DFT results

Within r2SCAN meta-GGA, a neutral H interstitial defect (H_i) in B1 magnesium oxide (32-atom cell, O-rich) is found to have a formation energy of 4.03 eV. Within DFT (PBEsol), the (10-10) surface of 2H-indium arsenide (11.1 Å film) is found to have an ionization energy of 4.87 eV. Experiment gives InAs (F-43m) an ionisation energy of 5.31 eV (photothreshold). monoclinic Hg4S2SeTe in #6 was studied in DFT (PBEsol), where its volume per atom equals 28.5 Å³ per atom. The (10-10) surface of Pb4S3Se in R-3m (6.1 Å film) was studied in DFT (PBEsol), where its surface energy equals 0.48 J/m2. orthorhombic Ge3MnNi2Pd3 in #38 was studied in r2SCAN meta-GGA, where its magnetic moment per atom equals 0.45 μB/atom. Within DFT (PBEsol), the (010) surface of orthorhombic B2FeNi in #38 (8.6 Å film) is found to have a vacuum work function of 4.79 eV. Within BLYP, the (11-20) surface of trigonal LaYO3 (lanthanum yttrium oxide) in #156 (5.7 Å film) is found to have an ionization energy of 3.67 eV. Hg incorporated on the Ga sublattice (Hg_Ga) in orthorhombic GaIn3PSb3 in #25 (1 in 4) was studied in DFT (PBEsol), where its a-axis length equals 4.438 angstrom, its b equals 4.404 angstrom, its cell parameter along the c axis equals 12.64 angstrom, its mean dopant–neighbour distance over the 4 closest atoms equals 2.755 angstrom and its volume change per atom equals 0.800 %. trigonal Al4N3P in #156 was studied in r2SCAN meta-GGA, where its volume per atom equals 12.5 Å³ per atom. Within DFT (PBEsol), the (100) surface of tetragonal Ga5W2 in #127 (9.1 Å film) is found to have a mean nearest-neighbour (NN) spacing of 2.595 angstrom, a height difference between the highest and lowest nuclei in the film of 8.421 angstrom and a shortest interatomic distance d_min of 2.492 angstrom. Within AM05, orthorhombic MgO4SiZn in #74 is found to have an E_f of -2.44 eV per atom. The (001) surface of monoclinic Cl2Hg3O2 in #14 (6.4 Å film) was studied in PBE+D4 (remark: doubtful: the cells may differ in a second way, such as a distortion that only some of them made, so their differences needn't come from the stated change), where its ionization energy equals 6.58 eV. monoclinic AsMoP in #8 was studied in LAK (remark: doubtful: it includes the strain energy of another functional's geometry), where its E_f equals -0.25 eV per atom. Within PBE+D3, the (0001) surface of trigonal SnO2 (tin dioxide) in #154 (6.4 Å film) is found to have an E_vac − E_CBM of 6.47 eV. In the lab, SnO2 (P42/mnm) shows an electron affinity of 4.8 eV. Within DFT (PBE), the (010) surface of monoclinic Ag2CdSn in #11 (9.6 Å film) is found to have a mean nearest-neighbour (NN) spacing of 2.969 angstrom, a height difference between the highest and lowest nuclei in the film of 7.985 angstrom and a shortest interatomic distance d_min of 2.952 angstrom. The (11-20) surface of hexagonal N2TaW in #187 (8.7 Å film) was studied in vdW-DF-cx, where its average DOS within approximately ±0.2 eV of the Fermi level equals 0.347 states/eV per atom. Within RPBE, a sheet of HfO2S3SeZr (under -2% of biaxial strain in its plane) (remark: doubtful) is found to have an ionization energy of 4.97 eV. Fe2CoPd in P4/mmm was studied in DFT (PBE), where its average DOS within approximately ±0.2 eV of the Fermi level equals 0.729 states/eV per atom, its mean carrier speed at the Fermi energy equals 3.308 10⁵ m/s, its spin polarization near the Fermi level equals -60.09 %, its Hill shear modulus equals 72.24 GPa, its E_Hill equals 190.4 GPa and its C11 equals 277.3 GPa. Within DFT-LDA, a sheet of SbBr3 in R-3 (3 layers) is found to have an ionization energy of 7.01 eV. Within RPBE+D3, a neutral vacant Ga site (Va_Ga) (site 1 of 2) in trigonal AlAs3Ga2 in #156 (24-atom cell, from the pure elements) (remark: doubtful: it includes the strain energy of another functional's geometry) is found to have a formation energy of 3.33 eV. Within r2SCAN meta-GGA, the (11-20) surface of trigonal C2Cs2Pt in #164 (8.6 Å film) is found to have an E_vac − E_CBM of 1.25 eV. The (100) surface of Hf2CSi in Imm2 (7.7 Å film) was studied in DFT (PBEsol), where its theoretical E_gap equals 0.00 eV. A sheet of monoclinic HfS6Sn2 in #12 (2 layers) was studied in PBE+D3(BJ), where its cleavage energy Ecl equals 0.35 J/m2. The (11-20) surface of rhombohedral Na3YCl6 (sodium yttrium chloride) in #148 (3.5 Å film) was studied in PET-MAD-S 1.6 (machine-learned potential), where its surface energy equals 0.25 J/m2. Within PBE+D3(BJ), a sheet of monoclinic IrBr3 (iridium(III) bromide) in #12 (2 layers) is found to have an E_vac − E_CBM of 4.04 eV. Within DFT (PBEsol), a neutral vacant Si site (Va_Si) (site 5 of 8) in monoclinic ordered Sn0.2Si0.8 in #8 (30-atom cell) is found to have a mean outward relaxation of the nearest neighbours around the defect of -0.326 angstrom and a maximum atomic displacement in the host lattice of 0.726 angstrom. Pb substituting for In (site 1 of 2) in Y2Sc3In2N7 in Imm2 (1 in 4) was studied in DFT (PBEsol) (remark: doubtful: it includes the strain energy of another functional's geometry), where its substitutional energy equals 2.03 eV. Within DFT (PBEsol), the (0001) surface of hcp Au in P63/mmc (21.9 Å film) is found to have a surface energy of 0.96 J/m2. In the lab, Au (fcc, Fm-3m) shows a mean surface energy of 1.4 J/m² (solid surface tension). Within r2SCAN meta-GGA, 4H-silver is found to have a volume per atom of 17.3 Å³ per atom. Experiment gives it a volume of 18.04 Å³/atom (diffraction). Ag2As2S3TeSe2 in Cm was studied in PET-OMat-S (machine-learned potential), where its E_f equals 0.02 eV per atom. Within PBE+D3(BJ), a sheet of trigonal HfTe2 (hafnium ditelluride) in #164 (2 layers) is found to have a cleavage energy Ecl of 0.54 J/m2. The (11-20) surface of Cd2ZnS2Se in P3m1 (8.3 Å film) was studied in DFT (PBE), where its theoretical direct band gap equals 1.675 eV.